Computed values

Y2RhAg(331) slab (Fm-3m); PBEsol; vacuum work function 3.27 eV
NaMn2Ge2 (I4/mmm); PBEsol; smallest principal value of the phonon-limited resistivity tensor at room temperature 32.88 uOhm cm; magnitude of the mean phonon-limited current spin polarization 0.00 %; highest spin polarisation of the phonon-limited conductivity along any direction 0.00 %
CuZn2AlSe4(102) slab (I-42m); r2SCAN; surface formation energy 0.49 J m⁻²
NaSrCu2Sb2 (P-3m1); r2SCAN; electron-phonon resistivity at 300 K 14.9 uOhm cm
BaPdF4 (P4/mbm); r2SCAN+rVV10; magnetic moment per atom 0.00 μB per atom
Sc3CdN (Pm-3m); r2SCAN; magnetic moment per atom 0.00 μB per atom
Cu3In (Fm-3m); r2SCAN+rVV10; crystallographic density D_x 9.30 g cm⁻³; cohesive energy per atom 3.75 eV/atom; Fermi-level density of states 0.259 per eV per atom
NbAs (niobium monoarsenide) (I41md); r2SCAN; bulk modulus 172 GPa [expt.: bulk modulus 179.6 GPa (tetragonal, powder, 300 K, high-pressure XRD)]
(NH4)4NbW4O15 (P-4); r2SCAN; bulk modulus 216 GPa
monoclinic copper(II) oxide (C2/c); HSE06; magnetic moment per atom 0.00 μB per atom
PtCu6(21-37) slab (R-3m); r2SCAN; surface formation energy 1.69 J m⁻²
Hf3Ti2B8Sb (P-6m2); r2SCAN; modulus of rigidity (G) 170 GPa; Young's modulus E 404 GPa
ZrSb4O8 (P-4b2); HSE06; calculated lowest direct bandgap 3.80 eV
K3NbO4 (P2/c); HSE06; calculated energy band gap 5.36 eV
Tl4RaSe7 (Pmn21); r2SCAN; calculated energy band gap 0.65 eV
PtPHSe (Pc); r2SCAN; volume per atom 18.3 Å3/atom